First-principles data

DFT-PBEsol predicts that 2H-aluminum phosphide (P = 8 GPa) has an a of 3.761 angstrom, a unit-cell edge length c of 6.180 angstrom, a ρ_calc of 2.543 g/cm3, an average nearest-neighbor distance ⟨d_NN⟩ of 2.306 angstrom, a shortest Al nearest-neighbour distance of 2.306 angstrom and a maximum first-shell bond length around aluminum of 2.314 angstrom. As measured, AlP (cubic, F-43m) at ambient pressure has a density of 2.4 g/cm³ (300 K).
DFT-PBE gives FeSi-type chromium monosilicide an a of 4.595 angstrom, a ρ_calc of 5.481 g/cm3, an average nearest-neighbor distance ⟨d_NN⟩ of 2.312 angstrom and a shortest distance between chromium and a neighbouring atom of 2.312 angstrom. When it is measured, a = 4.62 Å (B20 (FeSi type)) and the density is 5.43 g/cm³ (cubic, theoretical density).
DFT-r2SCAN gives ScCu2InO4 (C2/m, #12) (under uniaxial strain of +0.75% in the [001] direction) an a of 11.64 angstrom, a length of lattice vector b of 3.261 angstrom, a unit-cell edge length c of 5.721 angstrom, a ρ_calc of 5.443 g/cm3, an average nearest-neighbor distance ⟨d_NN⟩ of 1.911 angstrom and a shortest In nearest-neighbour distance of 2.176 angstrom.
PBE+D3(BJ) gives ordered W0.5Mo0.5SSe (Cm, #8) (under uniaxial strain of -0.8% in the [010] direction) an a of 12.64 angstrom, a length of lattice vector b of 3.191 angstrom, a unit-cell edge length c of 5.582 angstrom, a ρ_calc of 7.503 g/cm3, an average nearest-neighbor distance ⟨d_NN⟩ of 2.444 angstrom and a shortest S nearest-neighbour distance of 2.406 angstrom.
DFT-PBEsol predicts that CdZnO2 (P3m1) (-1% biaxial strain in the (0001) plane) has an a of 3.346 angstrom, a unit-cell edge length c of 5.690 angstrom, a ρ_calc of 6.314 g/cm3, an average nearest-neighbor distance ⟨d_NN⟩ of 2.013 angstrom, a shortest Cd nearest-neighbour distance of 2.160 angstrom and a maximum first-shell bond length around cadmium of 2.190 angstrom.
DFT-PBE predicts that ordered Zn0.5Hg0.5S0.5Te0.25Se0.25 (Pm, #6) (-1.5% (001) biaxial strain) has an a of 6.804 angstrom, a length of lattice vector b of 4.160 angstrom, a unit-cell edge length c of 7.426 angstrom, a ρ_calc of 6.341 g/cm3, an average nearest-neighbor distance ⟨d_NN⟩ of 2.458 angstrom and a shortest S nearest-neighbour distance of 2.332 angstrom.
DFT-PBE gives NbVN2 (P3m1, #156) an a of 3.106 angstrom, a unit-cell edge length c of 5.726 angstrom, a ρ_calc of 5.967 g/cm3 and an average nearest-neighbor distance ⟨d_NN⟩ of 1.909 angstrom.
PBE+U predicts that Rb3Co2Nb3O12 (P-62m) has an a of 9.651 angstrom and a unit-cell edge length c of 3.971 angstrom.
PBE+D3(BJ) gives AlB3N3P (Pmm2, #25) (P = 3 GPa) an a of 2.786 angstrom, a length of lattice vector b of 6.129 angstrom, a unit-cell edge length c of 4.997 angstrom, a ρ_calc of 2.577 g/cm3, an average nearest-neighbor distance ⟨d_NN⟩ of 1.545 angstrom and a shortest N nearest-neighbour distance of 1.432 angstrom.
DFT-PBEsol predicts that rocksalt gadolinium bismuthide (-1.6% (111) biaxial strain) has an a of 6.263 angstrom, a ρ_calc of 9.909 g/cm3, an average nearest-neighbor distance ⟨d_NN⟩ of 3.132 angstrom, a shortest Bi nearest-neighbour distance of 3.132 angstrom, a maximum first-shell bond length around bismuth of 3.132 angstrom and a relative change in the (111) interplanar spacing of 1.704 %. Experiment gives unstrained GdBi (Fm-3m) a = 6.3 Å.
DFT-r2SCAN predicts that TiMn2 (P63/mmc) (-2.25% biaxial strain in the (0001) plane) has an a of 4.593 angstrom, a unit-cell edge length c of 7.950 angstrom, a ρ_calc of 7.213 g/cm3, an average nearest-neighbor distance ⟨d_NN⟩ of 2.418 angstrom, a shortest Ti nearest-neighbour distance of 2.700 angstrom and a maximum first-shell bond length around titanium of 2.964 angstrom. In the lab, unstrained TiMn2 (C14, P63/mmc) shows a = 4.832, c = 7.93 Å.
rVV10 predicts that NiPS3 (nickel phosphorus trisulfide) (C2/m, #12) has an a of 5.868 angstrom, a length of lattice vector b of 10.17 angstrom, a unit-cell edge length c of 6.611 angstrom, a ρ_calc of 3.275 g/cm3, an average nearest-neighbor distance ⟨d_NN⟩ of 2.141 angstrom and an angle between the a and c axes of the conventional cell of 107.1 °. Experimentally, it has a = 5.816, b = 10.074, c = 6.621 Å (monoclinic layered, single crystal, 293 K, single-crystal XRD, on the paper's own axes).
DFT-r2SCAN predicts that Ta3TiSi8 (C222, #21) has an a of 8.382 angstrom, a length of lattice vector b of 8.619 angstrom, a unit-cell edge length c of 4.774 angstrom, a ρ_calc of 7.852 g/cm3, an average nearest-neighbor distance ⟨d_NN⟩ of 2.533 angstrom and a shortest Si nearest-neighbour distance of 2.496 angstrom.
DFT-PBE predicts that ordered Sn0.125Si0.875 (Pm, #6) has an a of 7.934 angstrom, a length of lattice vector b of 3.962 angstrom, a unit-cell edge length c of 11.90 angstrom, a ρ_calc of 2.967 g/cm3, an average nearest-neighbor distance ⟨d_NN⟩ of 2.394 angstrom and an angle between the a and c axes of the conventional cell of 109.4 °.
PBE+D3(BJ) predicts that 1T-HfSe2 (P-3m1) has an a of 3.717 angstrom, a unit-cell edge length c of 6.087 angstrom, a ρ_calc of 7.669 g/cm3 and an average nearest-neighbor distance ⟨d_NN⟩ of 2.669 angstrom. When HfSe2 (P-3m1) is measured, a = 3.733, c = 6.146 Å (C6) and the density is 7.46 g/cm³.
DFT-PBE predicts that Lu4Co3Ga16 (P4/mmm) has an a of 5.980 angstrom and a unit-cell edge length c of 11.00 angstrom.
DFT-PBE predicts that ordered Mn3In0.5Ga0.5C (P4/mmm, #123) (+3% (001) biaxial strain) has an a of 3.977 angstrom, a unit-cell edge length c of 7.627 angstrom, a ρ_calc of 7.409 g/cm3, an average nearest-neighbor distance ⟨d_NN⟩ of 2.107 angstrom, a shortest Mn nearest-neighbour distance of 1.905 angstrom and a maximum first-shell bond length around manganese of 1.994 angstrom.
DFT-PBEsol predicts that HInO2 (Pmn2_1, #31) (under uniaxial strain of -1.5% in the [001] direction) has an a of 3.304 angstrom, a length of lattice vector b of 4.582 angstrom, a unit-cell edge length c of 5.215 angstrom, a ρ_calc of 6.217 g/cm3, an average nearest-neighbor distance ⟨d_NN⟩ of 1.429 angstrom and a shortest O nearest-neighbour distance of 1.087 angstrom. In the lab, HInO2 (Pmn21) shows a = 3.27, b = 4.56, c = 5.26 Å (diffraction, on the paper's own axes). In the lab, unstrained HInO2 (Pmn21) shows a density of 6.25 g/cm³ (X-ray density).
DFT-PBE predicts that Na2CuNbO4 (P-6m2, #187) has an a of 3.493 angstrom, a unit-cell edge length c of 10.48 angstrom, a ρ_calc of 3.994 g/cm3 and an average nearest-neighbor distance ⟨d_NN⟩ of 2.033 angstrom.
DFT-PBE gives Nb3TiO8 (Cmmm) (-1.5% uniaxial strain along [010]) an a of 6.808 angstrom, a length of lattice vector b of 6.805 angstrom, a unit-cell edge length c of 5.996 angstrom, a ρ_calc of 5.436 g/cm3, an average nearest-neighbor distance ⟨d_NN⟩ of 2.003 angstrom and a shortest Ti nearest-neighbour distance of 1.939 angstrom.
DFT-PBEsol predicts that one-dimensional long-period superstructure PdCu3 (P4/mmm) (at 1.5 GPa) has an a of 3.659 angstrom, a unit-cell edge length c of 25.37 angstrom, a ρ_calc of 10.17 g/cm3, an average nearest-neighbor distance ⟨d_NN⟩ of 2.573 angstrom, a shortest Cu nearest-neighbour distance of 2.570 angstrom and a maximum first-shell bond length around copper of 2.587 angstrom.
DFT-r2SCAN predicts that ordered In0.75Ga0.25Se (Cmmm, #65) (under uniaxial strain of -1.5% in the [001] direction) has an a of 8.256 angstrom, a length of lattice vector b of 11.71 angstrom, a unit-cell edge length c of 4.025 angstrom, a ρ_calc of 6.234 g/cm3, an average nearest-neighbor distance ⟨d_NN⟩ of 2.868 angstrom and a shortest Ga nearest-neighbour distance of 2.938 angstrom.
DFT-PBEsol predicts that Rb2TlScBr6 (Fm-3m) (at 8 GPa) has an a of 10.56 angstrom, a ρ_calc of 5.073 g/cm3, an average nearest-neighbor distance ⟨d_NN⟩ of 2.774 angstrom and a mean Rb-site bond distance (CN = 12) of 3.737 angstrom.
DFT-PBEsol gives AgAlTe2 (silver aluminum telluride) (Pm, #6) (under uniaxial strain of -1.5% in the [100] direction) an a of 7.296 angstrom, a length of lattice vector b of 7.818 angstrom, a unit-cell edge length c of 7.548 angstrom, a ρ_calc of 6.032 g/cm3, an average nearest-neighbor distance ⟨d_NN⟩ of 2.705 angstrom and a shortest Te nearest-neighbour distance of 2.722 angstrom.